First-principles data

compound, symmetry, case, theory, result, observed
chromium sulfur bromide, -, "two-dimensional structure, -2.4% uniaxial strain in its plane, at right angles to a shortest lattice vector", PBEsol+U, magnetic moment 1.00 μB per atom, -
ordered Sn0.5Ge0.5Sb2S4, Cm, -, SevenNet-0 (machine-learned potential), formation energy -0.22 eV/atom, -
NiAgAsO4, Cmcm, -, PBE+U, mean atomic volume 12.3 Å³ per atom, -
rubidium hexaiodoplatinate(IV), Fm-3m, -, HSE06, calculated Eg (direct) 1.223 eV, optical gap = 1.33 eV (powder)